DFT results

Calculations on Cu(OH)F in P21 with r²SCAN+rVV10 yield a formation energy with respect to competing phases of 18 meV/atom.

Calculations on KClO3 (potassium chlorate) in P63mc, No. 186 with DFT-PBE yield a volume of 24 Å^3/atom. Experiment gives KClO3 (P21/m) a volume of 17.05 Å³/atom (diffraction).

With DFT-HSE06, we obtain for zinc-blende ZnSe a volume of 23 Å^3/atom. As measured, it has a volume of 22.55 Å³/atom (diffraction).

Calculations on Cs2SnSbAs in Ima2 with DFT-HSE06 yield a theoretical energy gap of 1.5 eV.

Calculations on WF3 (tungsten trifluoride) in R-3, No. 148 with r²SCAN+U yield a ΔE_f of -2.4 eV atom⁻¹.

Calculations on Cs3TaS4 in Cmc21, No. 36 with r²SCAN+rVV10 yield a volume of 36 Å^3/atom. Experiment gives Cs3TaS4 (Pnma) a volume of 35.46 Å³/atom (153 K, diffraction).

With DFT-r2SCAN, we obtain for MnAgAs in P-62m a net spin moment of 0.0 μB/atom.

With DFT-HSE06, we obtain for Cs2BaGe4 in P3m1, No. 156 a theoretical energy gap of 0.9 eV.